Computed values

[PBE] ordered Hf0.5Zr0.5O2 (Pc), (001) plane strained biaxially by +3%, remaining dimensions unchanged (remark: doubtful): me* = 1.72 mₑ
[PBE] Pb6CdZnSe8 (P2/m), -1.5% equibiaxial strain in (001): energy relative to the unstrained structure = 2.484 meV atom⁻¹, mean in-plane normal stress in the tension-positive convention = -0.943 GPa
[MACE-MPA-0 (machine-learned potential)] Cd3Hf2SnO9 (P3m1) (remark: without LO-TO splitting): highest phonon wavenumber at q = 0 (without LO–TO splitting) = 811 1/cm
[r²SCAN] AuCuSn2 (Pnnm), -1% uniaxial strain along [010]: computed bandgap energy = 0.00 eV
[PBE] In4GaSb3P2 (Imm2): volume = 31.1 Å^3/atom
[PBEsol] Al3P2As (Imm2), lattice fixed to that of Ga3P2As (remark: without LO-TO splitting): highest phonon wavenumber at q = 0 (without LO–TO splitting) = 440 1/cm
[PBE] Cu2WS2Se2, freestanding sheet, under an in-plane biaxial strain of -0.8%: mh* (harmonic average over directions) = 0.505 mₑ
[PET-OMat-S (machine-learned potential)] InGaAsSb (R3m), lattice fixed to that of InGaPSb (remark: without LO-TO splitting): highest phonon wavenumber at q = 0 (without LO–TO splitting) = 247 1/cm
[LDA] InAlP2 (R3m), +1.2% uniaxial strain along [11-20]: volume = 22.4 Å^3/atom
[SCAN] La3TlC (Pm-3m): volume = 28.5 Å^3/atom
[PBE] layered perovskite Sr2RuO4 (I4/mmm), +3% biaxial strain in the (100) plane: c-axis length = 13.27 Å, calculated density = 5.621 g cm⁻³, average nearest-neighbor distance = 2.163 Å, shortest bond length from O to its first coordination sphere = 1.896 Å, maximum distance from O to its first-shell neighbors = 2.130 Å, lattice strain perpendicular to the (100) planes = -2.266 %; vs measured: unstrained Sr2RuO4 (I4/mmm): a = 3.864, c = 12.73 Å (100 K, synchrotron powder XRD); unstrained Sr2RuO4 (K2NiF4 type, I4/mmm): density 5.911 g/cm³
[SevenNet-l3i5 (machine-learned potential)] CuAlO2 (R3m) (remark: doubtful: the cell is unstable against strain in DFT): bulk modulus K = 87 GPa; vs measured: CuAlO2 (R-3m): bulk modulus 200 GPa (high-pressure X-ray diffraction)
[MACE-MPA-0 (machine-learned potential)] Cu6B2C3O3 (Pmm2): enthalpy of formation = 0.07 eV/atom
[r²SCAN] PtPdNi2Ge4 (Pm): average DOS within approximately ±0.2 eV of the Fermi level = 0.263 states/eV per atom
[HSE06@PBE] TaNbO5 (P2/m): computed bandgap energy = 3.79 eV
[PBEsol] Cu4Ga2O7 (P63/mmc): calculated density = 5.952 g cm⁻³, average nearest-neighbor distance = 1.925 Å, a-axis length = 3.142 Å, c-axis length = 33.00 Å, avg. NN distance at the Cu site (4 neighbors) = 1.940 Å